| compound | space group | case | theory | remark | result | lab value |
|---|---|---|---|---|---|---|
| Cl4 Pb1 Sn1 | - | ultrathin sheet, keeping the PbSnBr4 lattice | DFT-PBE | - | IP 6.83 eV | - |
| anti-Ruddlesden-Popper Ca4Sb2O | No. 139 | - | DFT-PBEsol | doubtful: it includes the strain energy of another functional's geometry | E_form -1.66 eV/atom | - |
| tetrabromosilane | No. 14 | biaxial ε∥ = +1.5%, (100) plane | r2SCAN+D3(BJ) | - | longest Si–X distance (X = first-shell neighbor) 2.197 angstrom; relative change in the (100) interplanar spacing -0.725 % | - |
| Al2 S1 Se1 | No. 187 | biaxial ε∥ = +0.8%, (0001) plane | PBE+D3(BJ)+SOC | - | computed minimum direct energy gap 2.213 eV | - |
| Al1 Bi2 Fe1 O6 | No. 146 | - | PET-OMat-S (machine-learned potential) | not the ground state | c44 47.71 GPa | - |
| Ag1 F6 Pd1 Rb2 | No. 225 | keeping the K2PdAgF6 lattice | rev-vdW-DF2 | - | DOS within ~0.2 eV of EF 0.376 states/eV per atom | - |
| ZrC | Fm-3m | on the lattice of TaC | DFT (LDA) | - | DOS within ~0.2 eV of EF 0.134 states/eV per atom | - |
| Ag2 K1 P1 S4 | No. 121 | biaxial ε∥ = +2%, (100) plane | PET-MAD-S 1.6 (machine-learned potential) | - | total energy per atom referenced to zero strain 2.541 meV/atom; average of the two in-plane principal stresses (tension taken as positive) 0.853 GPa | - |
| Pt1 S1 Se1 | - | ultrathin sheet | DFT-PBE | - | min. optical phonon freq. at Γ (imag. as negative) 200.7 1/cm | - |
| YPd2Sb2 | P4/nmm | - | PET-MAD-S 1.6 (machine-learned potential) | - | V/N 22.1 A^3/atom | - |
| Mg3Ir | P63/mmc | +1.5% biaxial strain in the (0001) plane | DFT-PBEsol | - | cell parameter a 4.608 angstrom; cell length c 8.154 angstrom; ρ 5.871 g/cm3; average distance from each atom to its closest neighbor 2.666 angstrom; shortest Mg–neighbor distance in the first coordination shell 2.661 angstrom; longest Mg–X distance (X = first-shell neighbor) 3.010 angstrom | unstrained Mg3Ir (P63/mmc): a = 4.549, c = 8.229 Å (diffraction) |
| orthorhombic tridymite (silicon dioxide) | No. 20 | - | revPBE+D3(BJ) | - | effective mass of electrons 0.80 m_0 | SiO2 (amorphous): electron mass = 0.5 m_e (film, tunnelling effective mass, thermally grown thin oxide, Fowler-Nordheim tunnelling) |
| fcc copper | - | - | PW91 | - | D(EF) 0.294 states/eV per atom; mean Fermi speed 11.27 10⁵ m/s | - |
| Ge1 Pd2 Pt2 Si3 | No. 6 | (001) plane strained biaxially by -4.5%, remaining dimensions unchanged | SCAN | - | DOS within ~0.2 eV of EF 0.238 states/eV per atom | - |
| lead(II) sulfide | - | ultrathin sheet | HSE06@PBE | - | computed band gap 2.18 eV | - |
| C1 Cr1 Hf1 | No. 156 | - | DFT-PBEsol | - | E_form -0.30 eV/atom | - |
| C1 Li1 N1 S1 | No. 186 | - | DFT-PBE | - | computed band gap 4.38 eV | - |
| Fe1 Gd1 Pt1 | No. 74 | - | PET-OMat-S (machine-learned potential) | without LO-TO splitting | highest optical phonon frequency at Γ 228 1/cm | - |
| C5 Mo1 Nb2 Ta2 | No. 166 | - | DFT-PBE | - | V/N 11.1 A^3/atom | - |
| MgZnTe2 | P-4m2 | +2.4% biaxial strain in the (110) plane, other dimensions held | SCAN | - | directionally averaged hole effective mass (harmonic mean) 0.305 m_0 | - |
| Al2 Ga1 O9 Y3 | No. 164 | - | DFT-PBE | - | V/N 10.6 A^3/atom | - |
| Mo1 Ni6 Si6 | No. 191 | - | GFN1-xTB (tight binding) | - | V/N 13.6 A^3/atom | - |
| Ge7 Sn1 | No. 156 | - | DFT (LDA) | - | E_form 0.04 eV/atom | - |
| Ti2GeO | Cmmm | - | DFT-PBE | - | V/N 14.8 A^3/atom | - |
| Hf1 O8 Si2 Sn1 | No. 119 | - | MACE-MPA-0 (machine-learned potential) | - | Hill shear modulus 90.92 GPa; E_Hill 237.7 GPa; c11 361.5 GPa; c12 69.28 GPa; c13 143.4 GPa; c33 444.6 GPa | - |
| Hg2 S1 Se1 Te2 Zn2 | No. 156 | uniaxial strain ∥ [0001]: +3% | CHGNet 0.3.0 (machine-learned potential) | - | V/N 29.4 A^3/atom | - |
| As1 Si1 Zr2 | No. 31 | - | DFT (LDA) | - | DOS within ~0.2 eV of EF 0.431 states/eV per atom | - |
| Y3ScO6 | R3 | +0.5% biaxial strain in the (10-10) plane | DFT-PBEsol | - | cell parameter a 5.636 angstrom; cell length c 14.76 angstrom; ρ 4.981 g/cm3; average distance from each atom to its closest neighbor 2.160 angstrom; shortest O–neighbor distance in the first coordination shell 2.094 angstrom; longest O–X distance (X = first-shell neighbor) 2.346 angstrom | - |
| S1 Te3 Zn4 | No. 8 | uniaxial strain ∥ [010]: +2% | Stillinger-Weber (force field) | - | V/N 26.3 A^3/atom | - |
| Al2 N1 P1 | No. 160 | - | optB88-vdW | - | V/N 15.3 A^3/atom | - |
| Be1 Cd4 Te5 | No. 160 | - | DFT-PBEsol | - | V/N 31.8 A^3/atom | - |
| rutile niobium dioxide | - | at 6 gigapascals | WC | doubtful: it includes the strain energy of another functional's geometry | enthalpy difference with respect to the cubic fluorite structure -120.8 meV/atom | - |